Calculations on HgCd3Te4 (#121) with PET-OMAD-S (machine-learned potential) yield a formation energy of -0.32 eV/atom. Calculations on MgLiVO4 (Cmcm) with RPA@r2SCAN yield a formation energy of -2.65 eV/atom. Calculations on PtBiTe (#31) with DFT (PBEsol) yield a bulk modulus of 97 GPa. With r2SCAN+rVV10, we obtain for BTe (R3m) a volume of 20.9 Å³/atom. Calculations on CsBrF2 (#58) (under biaxial strain of +0.5% in the (010) plane) with DFT (r2SCAN) yield a lowest optical phonon at the zone centre (negative if imaginary) of 25.62 cm⁻¹, a mean electronic relative permittivity of 2.266 and a long-wavelength refractive index (mean over directions) of 1.505. With DFT (PBEsol), we obtain for In2S3 (#167) (under biaxial strain of -1% in the (11-20) plane) a volume of 21.7 Å³/atom. Experiment gives unstrained In2S3 (R-3c) a volume of 21.83 Å³/atom (diffraction). With DFT (PBEsol), we obtain for B2NP (#160) a lattice constant a of 2.900 Å, a lattice constant c of 28.54 Å, a density of 3.192 g/cm³ and a mean distance to the nearest neighbour of 1.685 Å. With hybrid DFT (HSE06), we obtain for MgZn2S3 (#156) (remark: doubtful: it includes the strain energy of another functional's geometry) a formation energy of -1.13 eV/atom. Calculations on SiF4 (#217) (external pressure of 4 GPa) with rVV10 (remark: without LO-TO splitting) yield a highest zone-center phonon of 929 cm-1. Calculations on CaSb2 (#11) with MACE-MPA-0 (machine-learned potential) yield a formation energy of -0.62 eV/atom. With hybrid DFT (HSE06), we obtain for Sc3TiAu4 (#123) (remark: doubtful: it includes the strain energy of another functional's geometry) a formation energy of -0.73 eV/atom. Calculations on Zr4WCr (#123) with DFT (r2SCAN) yield a magnetic moment of 0.43 μB/atom. With DFT (r2SCAN), we obtain for Mn3CuN (P-4m2) (on the lattice of Mn3GaN) a density of states within about 0.4 eV of the Fermi level of 0.526 states/eV per atom, a highest zone-centre vibration of the computed cell of 574.1 cm⁻¹ and a largest spin moment on one atom of 3.412 μB. In the lab, unstrained Mn3CuN (tetragonal, P4/mmm) shows an ordered moment of 2.85 μB (for Mn, Mn I and II sites, approximate). With DFT (r2SCAN), we obtain for AuZn2Ga (#123) a volume of 16.0 Å³/atom. Calculations on NaFe2BiO6 (#146) with revTPSS yield a density of states within about 0.4 eV of the Fermi level of 0.312 states/eV per atom, a spin polarisation near the Fermi level of -17.00 % and a largest spin moment on one atom of 3.287 μB. Calculations on post-perovskite MgGeO3 (under biaxial strain of -2% in the (010) plane) with DFT (PBEsol) yield a calculated smallest direct gap of 3.113 eV. In the lab, unstrained MgGeO3 (Pbca) shows an optical gap of 5.68 eV (polycrystal, 295 K, diffuse reflectance). Calculations on Ba2ZnF6 (#164) (uniaxial strain ∥ [0001]: +0.75%) with HISS yield a calculated smallest direct gap of 9.453 eV. Calculations on Pd2Zn3 (#166) with PET-MAD-S 1.6 (machine-learned potential) yield a volume of 14.1 Å³/atom. With DFT (r2SCAN), we obtain for SnHfGe2 (#156) (remark: without LO-TO splitting) a highest zone-center phonon of 235 cm-1. With r2SCAN+rVV10, we obtain for Ta2NbVS8 (#25) (remark: doubtful: it includes the strain energy of another functional's geometry) a formation energy of -1.22 eV/atom. Calculations on Mg4Mn4Si3Ge (I4mm) with PET-OMat-S (machine-learned potential) (remark: not the ground state) yield a volume of 15.7 Å³/atom. With EV93, we obtain for AgLa2C3O9F (#187) an electron effective mass of 1.12 m_e. With hybrid DFT (HSE06), we obtain for CdV2O6 (#12) (remark: doubtful: it includes the strain energy of another functional's geometry) a formation energy of -2.18 eV/atom. Calculations on 2H-TaS2 (#194) (uniaxial strain ∥ [11-20]: +3%) with r2SCAN+D3(BJ) yield a volume of 19.6 Å³/atom. When unstrained TaS2 (P63/mmc) is measured, the volume is 19.18 Å³/atom (diffraction).